| Formula | Symmetry | System | Theory | Remark | Result | measured |
|---|---|---|---|---|---|---|
| Nb₂Si₂Ta | P4/mbm | - | LDA | - | mean density of states in a window of roughly ±0.4 eV centred on EF 0.552 states/eV per atom | - |
| Sc4BBi2 | I4/mmm | Sb substituting for Bi, 1 in 10 | r²SCAN | - | unit-cell edge length a 4.600 Å; lattice parameter c 15.07 Å; average of the 9 shortest interatomic distances from the doping site 3.154 Å; ΔV_atom/V_atom -0.436 % | - |
| ferroelectric LiO₃Ta | - | substitutional scandium impurity at the tantalum site, substituted fraction x = 1/14 | TASK | - | net spin magnetic moment per cell 2 μB; maximum atom-resolved spin moment 0.510 μB | - |
| Cu₅Mg | C2/m | (100) surface, 11.6 Å slab | r2SCAN+D3(BJ)-ATM | - | electron work function 4.32 eV | - |
| MgOSc₂Y | P4/mmm | neutral oxygen vacancy, 30-atom simulation cell | r²SCAN | - | mean density of states in a window of roughly ±0.4 eV centred on EF 0.796 states/eV per atom | - |
| α-NiMoO4 | C2/m | Pt substituting for Ni (site 2 of 2), 1 in 4 | r²SCAN | - | unit-cell edge length a 10.15 Å; cell length b 8.571 Å; lattice parameter c 8.184 Å; average of the 6 shortest interatomic distances from the doping site 2.217 Å; ΔV_atom/V_atom 6.995 % | - |
| BrHSZr | - | neutral zirconium vacancy in a sheet, 48-atom simulation cell | HISS | - | calculated max. energy gap near EF 2.140 eV; calculated energy gap between occupied and unoccupied states 0.919 eV; net spin magnetic moment per cell 2 μB; maximum atom-resolved spin moment 0.175 μB | - |
| CoHf₆N₂Zn₅ | Cm | close dopant pair | r2SCAN+SOC | doubtful: it includes the strain energy of another functional's geometry | energy change ΔE on forming the pair from isolated defects 0.185 eV | - |
| Al₃V₄ | I4/mmm | - | SevenNet-l3i5 (machine-learned potential) | - | G_VRH 37.51 GPa; VRH Young's modulus 102.1 GPa; elastic stiffness constant C11 160.8 GPa; elastic stiffness constant C12 118.3 GPa; elastic stiffness constant C13 93.04 GPa; elastic stiffness constant C33 174.7 GPa | - |
| orthorhombic MgGeN2 | Pna21 | Ru substituting for Ge, 1 in 8 | r²SCAN | doubtful | calculated max. energy gap near EF 1.563 eV | MgGeN2 (Pna21): band gap = 4.28 eV (film, optical transmittance) |
| Co₃Fe₄Ni₂Pt | P4mm | (110) surface, 6.0 Å slab | HSE06 | doubtful: it includes the strain energy of another functional's geometry | surface energy γ 2.03 J/m² | - |
| Zn2SiO4-V | Imma | Ni substituting for Si, 1 in 4 | PBEsol | - | substitutional energy 7.58 eV | - |